{"formula": "Sc2AlInO6", "sg": "P21/c", "xc": "DFT (r2SCAN)", "cell volume per atom [A^3/atom]": 10.6}
{"formula": "Ti4IrAg", "sg": "P4/mmm", "xc": "optB88-vdW", "cell volume per atom [A^3/atom]": 16.4}
{"formula": "CdY2Ag", "sg": "P4/mmm, No. 123", "xc": "WC", "cell volume per atom [A^3/atom]": 23.5}
{"formula": "Ba3Sc2ZrO9", "sg": "P-3m1, No. 164", "case": "(11-20)-plane biaxial strain: +1.5%", "xc": "MACE-MPA-0 (machine-learned potential)", "cell volume per atom [A^3/atom]": 15.3}
{"formula": "Ag3AuTeSe", "sg": "R3, No. 146", "xc": "hybrid DFT (HSE06)", "cell volume per atom [A^3/atom]": 24.3}
{"formula": "KAuC2", "sg": "P42/mmc, No. 131", "case": "(001)-plane biaxial strain: +1.2%", "xc": "DFT (r2SCAN)", "cell volume per atom [A^3/atom]": 25.1}
{"formula": "Cs2CuAuCl6", "sg": "I4/mmm", "xc": "DFT (r2SCAN)", "cell volume per atom [A^3/atom]": 28.2}
{"formula": "B2In2PAs3", "sg": "Cm, No. 8", "xc": "hybrid DFT (HSE06)", "cell volume per atom [A^3/atom]": 19.9}
{"formula": "SnGe8C3", "sg": "Pmm2", "xc": "HSEsol", "cell volume per atom [A^3/atom]": 17.6}
{"formula": "Ni2AgAl", "sg": "Fmmm, No. 69", "xc": "DFT (r2SCAN)", "cell volume per atom [A^3/atom]": 12.7}
{"formula": "Li3Te", "sg": "Pm-3m", "xc": "DFT (r2SCAN)", "cell volume per atom [A^3/atom]": 18.3}
{"formula": "BaAg2Sn3", "sg": "P6/mmm, No. 191", "xc": "DFT (PBEsol)", "cell volume per atom [A^3/atom]": 26.1}
{"formula": "NbW2Mo3", "sg": "Amm2, No. 38", "xc": "PET-OMAD-S (machine-learned potential)", "cell volume per atom [A^3/atom]": 15.8}
{"formula": "CaCo2Ge2", "sg": "I4/mmm, No. 139", "xc": "hybrid DFT (HSE06)", "cell volume per atom [A^3/atom]": 15.9}
{"formula": "Pt4S2Se5Te", "sg": "P3m1, No. 156", "case": "(0001)-plane biaxial strain: +1%", "xc": "rVV10", "cell volume per atom [A^3/atom]": 21.7}
{"formula": "Co3RhAs4", "sg": "Pm", "xc": "optB88-vdW", "cell volume per atom [A^3/atom]": 14.5}
{"formula": "Ba2CdO3", "sg": "P-3m1, No. 164", "xc": "SevenNet-0 (machine-learned potential)", "cell volume per atom [A^3/atom]": 18.8}
{"formula": "SiC", "sg": "P3m1", "xc": "GFN1-xTB (tight binding)", "cell volume per atom [A^3/atom]": 11.3, "expt.": "SiC (R3m): volume 10.35 Å³/atom (diffraction)"}
{"formula": "Ag2HgGaF6", "sg": "C2/m, No. 12", "xc": "hybrid DFT (HSE06)", "remark": "doubtful: it relaxed to a cell whose proportions differ from the given one's by over 8%", "cell volume per atom [A^3/atom]": 14.5}
{"formula": "In4AlP5", "sg": "Imm2, No. 44", "xc": "DFT (PBEsol)", "cell volume per atom [A^3/atom]": 24.3}
{"formula": "Sr2CdI6", "sg": "P-31m", "xc": "HSE06+D3", "cell volume per atom [A^3/atom]": 44.2}
{"formula": "WMoSn", "sg": "I4/mmm", "case": "-0.5% biaxial strain in the (001) plane", "xc": "hybrid DFT (HSE06)", "cell volume per atom [A^3/atom]": 18.3}
{"formula": "Cd4SnS3Se2", "sg": "Imm2", "xc": "HISS", "cell volume per atom [A^3/atom]": 22.0}
{"formula": "SC16 GaAs", "sg": "Pa-3", "xc": "BEEF-vdW", "cell volume per atom [A^3/atom]": 22.4, "expt.": "GaAs (F-43m): volume 22.59 Å³/atom (diffraction)"}